[r2SCAN+rVV10] CsHg2TlAs2 (space group P-3m1): average volume per atom = 31 Å^3/atom
[DFT (r2SCAN)] NaB2H7 (space group C2): G-modulus = 7.8 GPa, tensile modulus = 20 GPa
[r2SCAN+U+rVV10] LVOP (LiVO(PO4)) (space group P1): enthalpy of formation = -2.6 eV/atom
[DFT (r2SCAN)] LiYSn (space group Pnma): enthalpy of formation = -0.8 eV/atom
[r2SCAN+rVV10] CaCdSb2 (space group Pnma): magnetic moment per atom = 0.0 Bohr magnetons per atom
[DFT-PBE] BeB2C2 (space group P63/mmc), no spin: average volume per atom = 8 Å^3/atom
[hybrid DFT (HSE06)] n = 3 Ruddlesden–Popper Sr4Ti3O10: calculated bandgap = 3.4 eV; vs observed: Sr4Ti3O10 (I4/mmm): band gap 3.39 eV (film, 49.3 nm, in the basal plane, ellipsometry and reflectivity)
[DFT (r2SCAN)] CePtBe (space group Pnma) (remark: the magnetic order is undecided): magnetic moment per atom = 0.3 Bohr magnetons per atom
[DFT-PBEsol] CaCu4MgO8 (space group I-4): magnetic moment per atom = 0.0 Bohr magnetons per atom
[the Bethe-Salpeter equation (on r2SCAN's bands)] Tl(PF6)Ar2 (space group Fm-3m), gap: HSE06: Bethe-Salpeter binding energy E_b of the first singlet exciton = 2.162 eV, singlet–triplet exchange splitting of the lowest exciton = 2104.3 meV
[DFT (r2SCAN)] LaCrGe3 (space group P63/mmc): calculated density = 6.85 g/cm^3, formation energy with respect to competing phases = 3 meV atom⁻¹, cohesive energy = 4.31 eV/atom, DOS at E_F = 0.27 per eV per atom
[hybrid DFT (HSE06)] Rb2Sc2SnSe5 (space group P21/m): calculated direct band gap = 1.68 eV
[rev-vdW-DF2] As2TeSe2 (space group C2/m): calculated density = 5.63 g/cm^3, formation energy with respect to competing phases = 1 meV atom⁻¹
[hybrid DFT (HSE06)] thallium monosulfide (TlS) (space group R-3m): calculated bandgap = 0.0 eV; vs observed: optical gap 1.0 eV (TlS II, α-NaFeO2 type, 298 K, high-pressure phase retained at ambient pressure, uncertainty 0.1 eV, optical absorption)
[r2SCAN+U] V8O9 (space group Cm): average volume per atom = 10 Å^3/atom
[r2SCAN+D4] PH4Cl (space group P63mc): enthalpy of formation = -0.3 eV/atom; vs observed: PH4Cl (phase not stated): formation enthalpy -145.2 kJ/mol (298.15 K)